Calculations on TiSn2O4 in P42/mbc with evGW0 from r2SCAN yield a least direct gap by evGW0 of 2.72 eV. In the lab, it shows an optical gap of 1.5 eV (roughly, the onset of the photovoltage, at an unstated temperature, by surface photovoltage spectroscopy, on a powder).
With PBEsol, with the gap widened to HSE06's, we obtain for orthorhombic ErAlO3 (erbium aluminate) in No. 62 (remark: 4f levels left out) an electronic permittivity with the gap widened to HSE06's of 3.6 and a static permittivity with the gap widened to HSE06's of 18.1.
Calculations on NaGaTe2 in I4/mcm with strained cells' stresses (r2SCAN+rVV10) yield a longitudinal modulus, as AMSET was given it of 41 GPa.
With r2SCAN meta-GGA, we obtain for the (301) facet of cubic Sr3Nb4O12 in No. 204 a surface energy of 1.35 J/m².
Calculations on trigonal Bi2Te in No. 164 with DFT-LDA yield a net magnetic moment of 0.00 μB per atom.
With r2SCAN+rVV10, we obtain for Hf3GaN in Cmcm a density of 12.71 g/cm³, an energy above competing phases of -47 meV/atom, a cohesive energy of 6.75 eV/atom and a states at Fermi level of 0.47 per eV per atom.
Calculations on tetragonal Nb5Si2As in No. 140 with phonons alone in r2SCAN, at 300 K yield a mean free path of electrons at 300 K in r2SCAN, with any correction for spin-orbit coupling of 4.9 nm and a phonon-limited resistivity at 300 K in r2SCAN, with any correction for spin-orbit coupling of 26.88 μΩ cm.
With r2SCAN+rVV10, we obtain for the (100) facet of monoclinic Li3SbO4 (lithium orthoantimonate) in No. 13 (remark: may be polar) a surface energy of 3.27 J/m².
With HSE06 hybrid DFT, we obtain for orthorhombic CdAlBiTe in No. 29 a calculated least direct gap of 0.83 eV.
With the Bethe-Salpeter equation (on r2SCAN's bands), we obtain for tetragonal MgZnSnO4 in No. 91 (gap: G0W0) a binding energy of the lowest singlet exciton by the Bethe-Salpeter equation of 0.284 eV, a height of the first bright exciton above the lowest singlet of 0.000 meV, a separation of the lowest singlet from the first that isn't dark of 0.000 meV, a total oscillator strength of the first bright exciton of 0.51 per nm³, a best-polarised oscillator strength of the first bright exciton of 1.5 per nm³ and a height of the lowest singlet exciton above the lowest triplet of 34.8 meV.
Calculations on MgZn4O5 in P3m1 with r2SCAN with the gap of HSE06, with independent particles yield a film's extinction coefficient k at 633 nm of 0.00 and a film's refractive index n at 633 nm of 1.93.
Calculations on La2Fe2Si2N in C2/m with r2SCAN+DMFT at 600 K with no U on the anions and a fixed double counting yield a daylight transmittance of a metal's 10 nm film by DMFT of 28 %, a paramagnet's gap in DMFT's optics of 0.0 eV, a weight of the conductivity under 0.5 eV by DMFT, as a share of the bands' of 100 %, an absorption coefficient at 5000 nm by DMFT of 19.1 per μm, a reflectance at 5000 nm by DMFT of 77 % and a solar absorptance of a flat surface by DMFT of 48.8 %.